First-principles data

[SevenNet-0 (machine-learned potential)] gamma′-tetracobalt nitride, -1.5% biaxial strain in the (111) plane (remark: without LO-TO splitting): maximum zone-center phonon frequency (no LO-TO splitting) = 374 1/cm
[MACE-MPA-0 (machine-learned potential)] Ru2PtNi (Cmmm) (remark: without LO-TO splitting): maximum zone-center phonon frequency (no LO-TO splitting) = 198 1/cm
[HSEsol] tetragonal iron disilicide, -2% uniaxial strain along [001] (remark: without LO-TO splitting): maximum zone-center phonon frequency (no LO-TO splitting) = 629 1/cm
[GGA-PBEsol] Pd3AuInSn (P3m1) (remark: without LO-TO splitting): maximum zone-center phonon frequency (no LO-TO splitting) = 185 1/cm
[rVV10] CF5NS2 (P-1), at 4 GPa (remark: without LO-TO splitting): maximum zone-center phonon frequency (no LO-TO splitting) = 1890 1/cm
[GGA-PBEsol] BaCoPtP2 (I-4m2), on the lattice of BaCoNiP2 (remark: without LO-TO splitting): maximum zone-center phonon frequency (no LO-TO splitting) = 394 1/cm
[PET-OMAD-S (machine-learned potential)] AuGaSTe (I2_12_12_1), on the lattice of AgGaSTe (remark: without LO-TO splitting): maximum zone-center phonon frequency (no LO-TO splitting) = 296 1/cm
[optPBE-vdW] Bi2STeF2 (P3m1) (remark: without LO-TO splitting): maximum zone-center phonon frequency (no LO-TO splitting) = 253 1/cm
[HSE] A15 V3Pt (Pm-3n), +0.8% biaxial strain in the (001) plane (remark: without LO-TO splitting): maximum zone-center phonon frequency (no LO-TO splitting) = 284 1/cm
[GGA-PBEsol] CaMnCr4Se8 (F-43m), -0.5% uniaxial strain along [111] (remark: without LO-TO splitting): maximum zone-center phonon frequency (no LO-TO splitting) = 288 1/cm
[r²SCAN] In4NP3 (Pmm2) (remark: without LO-TO splitting): maximum zone-center phonon frequency (no LO-TO splitting) = 491 1/cm
[r²SCAN] Y3Sc2GaN6 (Cmmm) (remark: without LO-TO splitting): maximum zone-center phonon frequency (no LO-TO splitting) = 571 1/cm
[r²SCAN] MgPtPd2 (P4/mmm), +2% biaxial strain in the (001) plane, other dimensions held (remark: without LO-TO splitting): maximum zone-center phonon frequency (no LO-TO splitting) = 240 1/cm
[B3LYP+SOC] Ag2CdSiSe4 (I-42m) (remark: without LO-TO splitting): maximum zone-center phonon frequency (no LO-TO splitting) = 392 1/cm
[MACE-MPA-0 (machine-learned potential)] epsilon-Ag3Sn (Pmmn), +1% biaxial strain in the (001) plane (remark: without LO-TO splitting): maximum zone-center phonon frequency (no LO-TO splitting) = 126 1/cm
[SevenNet-l3i5 (machine-learned potential)] La2AsO2 (I4/mmm) (remark: without LO-TO splitting): maximum zone-center phonon frequency (no LO-TO splitting) = 455 1/cm
[PET-OMat-S (machine-learned potential)] ordered Ba2Zn0.5Cd0.5 (Cmmm) (remark: without LO-TO splitting): maximum zone-center phonon frequency (no LO-TO splitting) = 86 1/cm
[SevenNet-0 (machine-learned potential)] BaGaInS4 (P4/nbm) (remark: without LO-TO splitting): maximum zone-center phonon frequency (no LO-TO splitting) = 339 1/cm
[GGA-PBEsol] Li2TlI3 (P-4m2), at 4 GPa (remark: without LO-TO splitting): maximum zone-center phonon frequency (no LO-TO splitting) = 434 1/cm
[GGA-PBEsol] CaYCu2Ge2 (P-3m1) (remark: without LO-TO splitting): maximum zone-center phonon frequency (no LO-TO splitting) = 229 1/cm
[GGA-PBEsol] Nb4CuGa (I422) (remark: without LO-TO splitting): maximum zone-center phonon frequency (no LO-TO splitting) = 289 1/cm
[r²SCAN] delafossite silver indium oxide (R-3m), -3% uniaxial strain along [11-20], other dimensions held (remark: without LO-TO splitting): maximum zone-center phonon frequency (no LO-TO splitting) = 633 1/cm; vs measured: unstrained AgInO2 (3-layer polytype, R-3m): highest zone-centre phonon = 614 cm⁻¹ (powder, Raman)
[r2SCAN+D3(BJ)-ATM] LaAg2InO4 (P-3m1) (remark: without LO-TO splitting): maximum zone-center phonon frequency (no LO-TO splitting) = 635 1/cm
[HSE] Na2HgSiS3Te (Cm), on the lattice of Ag2HgSiS3Te (remark: without LO-TO splitting): maximum zone-center phonon frequency (no LO-TO splitting) = 547 1/cm